DFT results

Compound  Symmetry  Case  Functional  Remark  Result  measured
YPt2Zn  P4/mmm  -  LDA  -  electronic DOS in a window of about ±0.2 eV centered on the Fermi energy 0.426 states/eV per atom; mean carrier speed at the Fermi energy 6.432 10⁵ m/s  -
MgS$_{2}$Se$_{2}$Sn$_{3}$  R-3m  -  PET-OMAD-S (machine-learned potential)  -  bulk modulus K 57 GPa  -
BaNbO$_{9}$Sn$_{2}$Sr$_{2}$  P3m1  -  r²SCAN  -  wavenumber of the lowest-lying optical phonon at the Brillouin zone centre (negative if imaginary) -108.3 1/cm  -
ordered TiMoSe$_{2.5}$Te$_{1.5}$  P3m1  (0001) biaxial strain, ε = +2%  vdW-DF-cx  -  mean atomic volume 23.7 Å³ per atom  -
AcLi$_{2}$NaP$_{2}$  P-3m1  (0001) biaxial strain, ε = -3%  MACE-MPA-0 (machine-learned potential)  -  mean atomic volume 19.9 Å³ per atom  -
ordered Li$_{0.5}$Na$_{0.5}$AlS$_{2}$  I-4  -  TM  -  mean atomic volume 20.8 Å³ per atom  -
La2InGa3Al4  Amm2  +1.6% uniaxial strain along [001]  SevenNet-l3i5 (machine-learned potential)  -  energy difference ΔE with respect to the unstrained lattice 0.885 meV/atom; uniaxial stress (tension positive) 0.821 GPa  -
ZnTe  F-43m  +3% shear strain between [001] and [110]  GGA-PBEsol  doubtful  static dielectric constant ε$_{0}$ 11.5  unstrained ZnTe (F-43m): static permittivity = 10.1 (300 K)
Ga$_{5}$RuY  P4/mmm  -  r²SCAN  -  electronic DOS in a window of about ±0.2 eV centered on the Fermi energy 0.312 states/eV per atom  -
LaPdSiZn$_{2}$  I4mm  -  MACE-MPA-0 (machine-learned potential)  -  modulus of rigidity (Hill average) 29.69 GPa; aggregate Young's modulus Y (VRH) 79.17 GPa; C11 115.8 GPa; C12 47.99 GPa; C13 69.43 GPa; C33 108.8 GPa  -
Ti2V2Pt  I4/mmm  -  r²SCAN  -  density ρ 8.824 g/cc; nearest-neighbor distance averaged over all atoms 2.649 angstrom; lattice constant a 3.104 angstrom; unit-cell edge length c 15.34 angstrom; average distance from the Pt site to its 8 nearest neighbors 2.719 angstrom  -
γ-titanium monoaluminide  -  -  LDA (VWN)  -  electronic DOS in a window of about ±0.4 eV centered on the Fermi energy 0.920 states/eV per atom  -
LaAuO2  R-3m  -  optPBE-vdW  -  wavenumber of the lowest-lying optical phonon at the Brillouin zone centre (negative if imaginary) 79.76 1/cm  -
TaZr2TiN4  Pmm2  -  PET-OMat-S (machine-learned potential)  without LO-TO splitting  highest Γ-point phonon frequency 567 1/cm  -
CdB2PbO6  R-3  -  GGA-PBEsol  without LO-TO splitting  highest Γ-point phonon frequency 1205 1/cm  -
ordered Na$_{1.5}$Li$_{0.5}$SrO$_{2}$  Cm  under biaxial strain of +2% in the (100) plane, other dimensions fixed  GGA-PBEsol  -  static dielectric constant ε$_{0}$ 15.3  -
calcium diantimonide  P2$_{1}$/m  -  LDA  -  calculated energy gap 0.00 eV  band gap = 0 eV (a metal, no gap)
AgSiSr  P6$_{3}$/mmc  same cell size and shape as SrCuSi  HISS  doubtful: the average over energy may be far from the value at the Fermi level itself, and can even change the other way  electronic DOS in a window of about ±0.2 eV centered on the Fermi energy 0.314 states/eV per atom  -
WMoRhPt  Pmmm  -  HSE  -  wavenumber of the lowest-lying optical phonon at the Brillouin zone centre (negative if imaginary) 107.5 1/cm  -
Ag$_{5}$Ti  P4/mmm  -  r2SCAN+rVV10  doubtful: a missing or small moment may come from starting with too little spin, or none  electronic DOS in a window of about ±0.2 eV centered on the Fermi energy 0.660 states/eV per atom  -
titanium(IV) selenide  Pbcn  under biaxial strain of -2.4% in the (001) plane, other dimensions fixed  PET-OMAD-S (machine-learned potential)  without LO-TO splitting  highest Γ-point phonon frequency 324 1/cm  -
HfIr$_{2}$Sc$_{2}$  P-3m1  uniaxially strained by +2.25% along [11-20], zero transverse strain  HSE  -  wavenumber of the lowest-lying optical phonon at the Brillouin zone centre (negative if imaginary) 117.9 1/cm  -
IrPSb  P2$_{1}$/c  (001) biaxial strain, ε = +1.5%  r2SCAN+SOC  -  energy difference ΔE with respect to the unstrained lattice 9.621 meV/atom; half-trace of the in-plane stress tensor (compression negative) 5.354 GPa  -
AlBNP  Pmm2  -  r2SCAN+SOC  -  electronic DOS in a window of about ±0.2 eV centered on the Fermi energy 0.150 states/eV per atom; mean carrier speed at the Fermi energy 8.993 10⁵ m/s  -
CaIr$_{2}$Ti$_{2}$  I4/mmm  at p = 7.5 GPa  GGA-PBEsol  without LO-TO splitting  highest Γ-point phonon frequency 328 1/cm  -
GeNa$_{2}$PbSe$_{4}$  Cm  (010) biaxial strain, ε = +1.5%  r²SCAN  without LO-TO splitting  highest Γ-point phonon frequency 271 1/cm  -
BrCuI$_{5}$Na$_{2}$Y  P1  -  LDA  doubtful: it includes the strain energy of another functional's geometry  formation energy -1.40 eV atom⁻¹  -
Ag$_{2}$HfO$_{6}$W  R-3  -  GGA-PBEsol  doubtful: two programs disagree under PBEsol  wavenumber of the lowest-lying optical phonon at the Brillouin zone centre (negative if imaginary) 63.20 1/cm  -
Mo$_{2}$Ti  Cmme  -  r²SCAN  -  density ρ 8.300 g/cc; nearest-neighbor distance averaged over all atoms 2.695 angstrom; lattice constant a 3.149 angstrom; b-axis length 4.545 angstrom; unit-cell edge length c 13.41 angstrom; average distance from the Ti site to its 14 nearest neighbors 2.971 angstrom  -
Na3As-type trisodium antimonide  -  at p = 8 GPa  EV93  -  calculated minimum direct band gap 1.500 eV  Na3Sb (hexagonal, P63/mmc): band gap = 1.1 eV (n-type photocathode)
TaTi3C4  Cmmm  -  GGA-PBEsol  -  bulk modulus K 286 GPa  -
ordered GaP$_{0.25}$As$_{0.75}$  P-4m2  same cell size and shape as In$_{4}$PAs$_{3}$  PBEsol+SOC  -  calculated energy gap 0.00 eV  GaP0.25As0.75 (alloy, F-43m): band gap = 1.72 eV (film, photoluminescence)